C24H42As2Cl2Pt [P-1] / r2SCAN+rVV10 / ∂E$_{g}$/∂p 59.0 meV/GPa / computed derivative of the band gap with respect to ln V -0.65 eV / computed direct-gap volume deformation potential a$_{V}$ -0.81 eV / B 11.1 GPa
triclinic C$_{18}$H$_{20}$Cu$_{2}$I$_{2}$N$_{2}$O$_{4}$S$_{2}$ [P-1, #2] / r2SCAN+rVV10 / ∂E$_{g}$/∂p -49.8 meV/GPa / computed derivative of the band gap with respect to ln V 0.78 eV / computed direct-gap volume deformation potential a$_{V}$ 0.78 eV / B 15.6 GPa
orthorhombic CaNb$_{2}$N$_{4}$ [Cmcm, #63] / r2SCAN meta-GGA / ∂E$_{g}$/∂p -17.2 meV/GPa / computed derivative of the band gap with respect to ln V 3.43 eV / computed direct-gap volume deformation potential a$_{V}$ 2.69 eV / B 200 GPa
monoclinic YBiO$_{4}$ [C2/c, #15] / r2SCAN meta-GGA / ∂E$_{g}$/∂p 17.4 meV/GPa / computed derivative of the band gap with respect to ln V -2.40 eV / computed direct-gap volume deformation potential a$_{V}$ -2.80 eV / B 138 GPa
delafossite YbAgO$_{2}$ / r2SCAN meta-GGA / ∂E$_{g}$/∂p 1.9 meV/GPa / computed derivative of the band gap with respect to ln V -0.22 eV / computed direct-gap volume deformation potential a$_{V}$ -0.82 eV / slope of ln(magnetic moment) vs. ln(volume) 0.01 / B 116 GPa
orthorhombic La$_{2}$CuO$_{4}$ / r2SCAN meta-GGA / ∂E$_{g}$/∂p 5.8 meV/GPa / computed derivative of the band gap with respect to ln V -0.77 eV / computed direct-gap volume deformation potential a$_{V}$ -0.17 eV / slope of ln(magnetic moment) vs. ln(volume) 0.40 / B 133 GPa; vs expt.: bulk modulus = 112.5 GPa (orthorhombic, single crystal, 297 K, from single-crystal elastic constants, resonant ultrasound)
trigonal Ni$_{2}$MnF$_{6}$ [P-31m, #162] / r2SCAN+U / ∂E$_{g}$/∂p -41.4 meV/GPa / computed derivative of the band gap with respect to ln V 4.16 eV / computed direct-gap volume deformation potential a$_{V}$ 4.15 eV / slope of ln(magnetic moment) vs. ln(volume) 0.08 / B 100 GPa
rhombohedral RbCd(NO$_{2}$)$_{3}$ [R3, #146] / r2SCAN meta-GGA / ∂E$_{g}$/∂p -46.3 meV/GPa / computed derivative of the band gap with respect to ln V 1.66 eV / computed direct-gap volume deformation potential a$_{V}$ 1.64 eV / B 35.8 GPa
cubic Sr$_{2}$CaMoO$_{6}$ [Fm-3m, #225] / r2SCAN meta-GGA / ∂E$_{g}$/∂p 11.5 meV/GPa / computed derivative of the band gap with respect to ln V -1.47 eV / computed direct-gap volume deformation potential a$_{V}$ -1.59 eV / B 128 GPa
monoclinic Ba$_{2}$P$_{3}$ [P2$_{1}$/c, #14] / r2SCAN+rVV10 / ∂E$_{g}$/∂p -49.4 meV/GPa / computed derivative of the band gap with respect to ln V 1.91 eV / computed direct-gap volume deformation potential a$_{V}$ 1.17 eV / B 38.8 GPa
GdBO3 [C2/c] / r2SCAN meta-GGA / ∂E$_{g}$/∂p 32.0 meV/GPa / computed derivative of the band gap with respect to ln V -5.40 eV / computed direct-gap volume deformation potential a$_{V}$ -5.55 eV / slope of ln(magnetic moment) vs. ln(volume) 0.02 / B 169 GPa; vs expt.: GdBO3 (monoclinic pseudo-vaterite, C2/c): bulk modulus = 170 GPa (nanostructure, 300 K, synchrotron powder XRD in diamond anvil cell)
Ga2Se2S [Cc] / r2SCAN meta-GGA / ∂E$_{g}$/∂p 34.0 meV/GPa / computed derivative of the band gap with respect to ln V -1.09 eV / computed direct-gap volume deformation potential a$_{V}$ -0.96 eV / B 31.9 GPa